First-principles data

r2SCAN+rVV10 predicts that Ga2Al2PAs3 [R3m] (remark: doubtful: it includes the strain energy of another functional's geometry) has an E_f of -0.53 eV/atom.
DFT (PBEsol) predicts that monoclinic ordered Sc₀.₅Al₀.₅N [C2/m] has a length of lattice vector a of 10.03 angstrom, a unit-cell edge length b of 3.024 angstrom and a length of lattice vector c of 5.265 angstrom.
DFT (PBEsol) predicts that a sheet of Bi2Te2S [R3m] (1 layer) has a computed band gap of 1.12 eV. In the lab, bulk Bi2Te2S (R-3m) shows a band gap of 0.22 eV (polycrystal, from the Seebeck coefficient against temperature).
r2SCAN meta-GGA predicts that the (010) surface of TaNbP2 [Pmm2] (11.6 Å film) has an avg. NN distance rNN of 2.477 angstrom, a z_max − z_min of the slab's atomic positions of 10.07 angstrom and a shortest interatomic contact of 2.374 angstrom.